First-principles data

delafossite ScAgO2 (No. 166) | DFT-r2SCAN | electron density of states mass 0.79 m_e | effective density of conduction states at 300 K 1.8e+19 per cm³ | distance to the next conduction band 2.04 eV | hole mass 0.94 m_e | hole density of states mass 4.0 m_e | effective density of valence states at 300 K 2e+20 per cm³
NiFe2 (No. 63) | DFT-r2SCAN | log moment slope with log volume 0.41 | hydrostatic bulk modulus 185 GPa [observed: NiFe2 (alloy, Fm-3m): bulk modulus = 101.6 GPa (298 K, adiabatic)]